When Mg2ZnN2 (space group R-3m) is calculated with DFT (r2SCAN), the mass per unit volume is 3.44 g cm⁻³ and the cohesive energy (E_coh) is 3.55 eV per atom.
We ran DFT (r2SCAN) on KCuPdSe5 (space group #11) and found that its total magnetic moment per atom is 0.0 μB/atom.
We ran DFT (r2SCAN) on Tl2GeS3 (space group #2) and found that its electronic contribution to the dielectric constant from r2SCAN is 6.87.
We ran DFT (r2SCAN) on Ba2NF (space group #141) and found that its formation energy is -1.9 eV per atom.
We ran the RPA on formation and cohesion (on PBEsol's orbitals) on Li2PtAl (space group #216) and found that its RPA formation energy is -0.68 eV per atom.
We ran r2SCAN+rVV10 on KMg4P3 (space group R-3m) and found that its calculated bandgap is 1.6 eV.
When MnSO4 (space group I-4) is calculated with r2SCAN+U, the formation energy is -1.8 eV per atom. In the lab, MnSO4 (Cmcm) shows a formation enthalpy of -254.6 kcal/mol (298 K, evaluated from literature data).
When Na2TlBi (space group #225) (temperature: 300, doping: 20) is calculated with scattering in proportion to the density of states in r2SCAN with spin-orbit coupling, the S (n-type, 10²⁰ cm⁻³, 300 K, τ ∝ 1/DOS) is -9 uV/K and the Seebeck coefficient at 300 K and a hole concentration of 10²⁰ cm⁻³ (scattering rate proportional to the DOS) is -22 uV/K.
When Ag2SrSiS4 (space group #121) is calculated with DD-RSH-CAM with spin-orbit coupling, the calculated bandgap is 2.3 eV. As measured, it has a band gap of 2.08 eV (tetragonal).
When ThPtAsN (space group #129) is calculated with DFT (r2SCAN), the current spin polarisation (positive for majority spin) is 0.0 %.
We ran r2SCAN+U on LiPb2FeO4 (space group C2) and found that its maximum local moment m_max is 3.74 μB, its saturation magnetic polarisation Js is 0.00 T and its energy by which FM order is favored over the best competing order is -7 meV per magnetic atom.
We ran DFT (r2SCAN) on Sc2Fe3Be (space group P63/mmc) and found that its total magnetic moment per atom is 0.0 μB/atom.
We ran DFT (r2SCAN) on alpha-CdCrO4 and found that its formation energy is -1.7 eV per atom.
When Li2CdSnS4 (space group #82) is calculated with HSEsol, the calculated bandgap is 3.2 eV. As measured, Li2CdSnS4 (Pmn21) has a band gap of 3.26 eV (powder, diffuse reflectance).
We ran RPBE against the same mixture on rhombohedral LaGaO3 (compare: mixture) and found that its energy above the competing-phase mixture (RPBE) is 73 meV per atom.
When TlBaPO4 (space group #62) is calculated with HSEsol, the formation energy is -2.5 eV per atom.